First-principles data

Calculations on nickel monoselenide (P42/mmc) (-1.5% axial strain in the [001] direction) with PET-OMat-S (machine-learned potential) yield a volume of 18.8 Å³ per atom. Experimentally, unstrained NiSe (P63/mmc) has a volume of 15.55 Å³/atom (diffraction). Calculations on AlScN2O8 (C2) with DFT-PBE yield a volume of 11.1 Å³ per atom. Calculations on TaSi5C6 (P3m1) (ε_biax = -1.6% in the (11-20) plane) with PET-OMat-S (machine-learned potential) yield a volume of 10.8 Å³ per atom. With r2SCAN+rVV10, we obtain for ZnPbCs2Br6 (Pmm2) a volume of 35.8 Å³ per atom.